Computed values

| Crystal | Symmetry | Method | Result | expt. |
|---|---|---|---|---|
| Zr2TiTe6 | R-3 | rVV10 | bulk modulus B 31 GPa | - |
| orthorhombic AgCNS | Pnnm | DD-RSH-CAM | computed band-gap energy 4.97 eV | AgCNS (C2/c): band gap = 3.4 eV (powder, nanostructure, diffuse reflectance) |